Computed values

| formula | space group | system | functional | remark | result | experimental value |
|---|---|---|---|---|---|---|
| Al | Fm-3m | - | vdW-DF-cx | - | theoretical band gap 0.0 eV | band gap = 0 eV (a metal, no gap) |
| ordered Hf0.5Ti0.5O | P-6, hexagonal | - | GGA-PBE | - | theoretical band gap 0.0 eV | - |
| KLiNb2Se4 | P-3m1, trigonal | uniaxial strain ε = +2% along [11-20] | GGA-PBEsol | - | energy relative to the unstrained cell 2.780 meV/atom; uniaxial stress, positive in tension 2.209 GPa | - |
| CsCl-type lithium auride | - | - | WC | - | density of states within about 0.2 eV of the Fermi level 0.249 states/eV per atom | - |
| RuFeCoSi | F-43m, cubic | - | GGA-PBEsol | - | net moment 1.1 μB/atom | saturation moment per atom = 1.2 μB (5 K, isothermal magnetisation) |
| nickel(II) sulfide | Cmc21, orthorhombic | - | GGA-PBE | - | density of states within about 0.4 eV of the Fermi level 1.067 states/eV per atom | - |
| RbLaAu4O8 | I-4, tetragonal | -1.2% (001) biaxial strain | GGA-PBEsol | - | energy relative to the unstrained cell 2.132 meV/atom; mean in-plane stress, positive in tension -1.732 GPa | - |
| PbSc2Te4 | - | ultrathin sheet | PW91 | - | electron affinity 4.6 eV | - |
| CoPd | C2/m | +1% biaxial strain in the (100) plane | vdW-DF-cx | - | net moment 1.1 μB/atom | unstrained CoPd (alloy, Fm-3m): saturation moment per atom = 1.165 μB (magnetic induction) |
| MoSi2-type OsAl2 | - | +1.6% (001) biaxial strain | PET-OMAD-S (machine-learned potential) | without LO-TO splitting | top optical phonon 448 cm-1 | - |
| Ta3Zr2NbN3 | Cm | +0.5% biaxial strain in the (001) plane | r2SCAN meta-GGA | - | longest distance from Nb to its first shell of neighbours 2.215 Å; strain normal to the (001) plane -0.384 % | - |
| cesium hafnium iodide | Fm-3m, cubic | +3% (110) biaxial strain | GGA-PBEsol | - | density 5.005 g/cm³; mean distance to the nearest neighbour 3.097 Å; shortest distance from Hf to its first shell of neighbours 2.830 Å; longest distance from Hf to its first shell of neighbours 2.842 Å; strain normal to the (110) plane -1.395 % | - |
| LuBa2Cu3O6 | P4/mmm | -2.4% biaxial strain in the (001) plane | r2SCAN meta-GGA | - | strain normal to the (001) plane 2.261 % | - |
| AlB2-type niobium diboride | - | uniaxial strain ε = +0.5% along [1-100] | SCAN | - | volume 9 Å³/atom | - |
| zinc-blende beryllium oxide | - | +1.6% (111) biaxial strain | GGA-PBEsol | - | theoretical band gap 6.5 eV | unstrained BeO (wurtzite, P63mc): band gap = 10.6 eV |
| Pb2SnTiO6 | R3m, rhombohedral | - | DFT-LDA | - | mean electron mass 0.86 m_e | - |
| Cs2Cu2TiSe4 | P42/mcm, tetragonal | -3% (001) biaxial strain, out-of-plane dimension fixed | GGA-PBEsol | - | theoretical smallest direct gap 1.436 eV | - |
| CsCl-type LaZn | Pm-3m | -1% biaxial strain in the (111) plane | GGA-PBE | - | lowest optical phonon at the zone centre (negative if imaginary) 111.1 cm⁻¹ | - |
| Sc8AlInN10 | R-3m | - | GGA-PBE | - | hole mass (harmonic mean over directions) 0.577 m_e | - |
| layered perovskite Sr2MoO4 | I4/mmm, tetragonal | uniaxial strain ε = +2.4% along [100] | DFT-LDA | - | theoretical band gap 0.0 eV | unstrained Sr2MoO4 (I4/mmm): band gap = 0 eV (a metal, no gap) |
| In6O | R-3m, rhombohedral | - | GGA-PBEsol | - | density of states within about 0.4 eV of the Fermi level 0.397 states/eV per atom | - |
| NaSn2As2 | R-3m, rhombohedral | +0.75% (0001) biaxial strain | r2SCAN meta-GGA | - | volume 26 Å³/atom | unstrained NaSn2As2 (R-3m): volume = 25.55 Å³/atom (diffraction) |
| SnZnO2 | P4mm, tetragonal | at 1 GPa | PBE+D3+U | - | theoretical smallest direct gap 1.636 eV | - |
| SnSi6C7 | R3m, rhombohedral | [0001] axis strained by -2.25%, remaining dimensions unchanged | PBEsol+D3 | - | mean electron mass 0.39 m_e | - |